First-principles data

Mn2CoPd9 (P4/mmm) by PET-OMat-S (machine-learned potential) (remark: without LO-TO splitting) → ω_max(Γ) 210 cm^-1
GeSi5 (P-3m1), +1% uniaxial strain along [0001] by CHGNet 0.3.0 (machine-learned potential) (remark: without LO-TO splitting) → ω_max(Γ) 398 cm^-1
monoclinic AgBa2Fe2N3 (Cc, no. 9) by MACE-MPA-0 (machine-learned potential) (remark: without LO-TO splitting) → ω_max(Γ) 500 cm^-1
trigonal MgCd2Zn3Te6 (P3m1, no. 156) by SevenNet-l3i5 (machine-learned potential) (remark: without LO-TO splitting) → ω_max(Γ) 243 cm^-1
tetragonal SiO2 (I41/amd, no. 141), [100] axis strained uniaxially by -0.5% by r2SCAN (remark: without LO-TO splitting) → ω_max(Γ) 1260 cm^-1 [measured: unstrained SiO2 (rutile (stishovite), P42/mnm): highest zone-centre phonon 967 cm⁻¹ (Raman scattering)]
monoclinic AgMgInTe3 (Cm, no. 8) by MACE-MPA-0 (machine-learned potential) (remark: without LO-TO splitting) → ω_max(Γ) 231 cm^-1
tetragonal CuSbN2 (I-42d, no. 122) by PBEsol (remark: without LO-TO splitting) → ω_max(Γ) 604 cm^-1
rhombohedral Ac2SeH4 (R-3m, no. 166) by SevenNet-0 (machine-learned potential) (remark: without LO-TO splitting) → ω_max(Γ) 1049 cm^-1
monoclinic Ag4CaBi2 (C2/m, no. 12) by PET-MAD-S 1.6 (machine-learned potential) (remark: without LO-TO splitting) → ω_max(Γ) 151 cm^-1
Co2AlSn2 (P-3m1) by HSE06 (remark: without LO-TO splitting) → ω_max(Γ) 302 cm^-1
monoclinic C8H8Br4 (P21/c, no. 14), at a pressure of 2 GPa by rVV10 (remark: without LO-TO splitting) → ω_max(Γ) 3042 cm^-1
Hg8Ge (I4/mmm) by PBEsol (remark: without LO-TO splitting) → ω_max(Γ) 86 cm^-1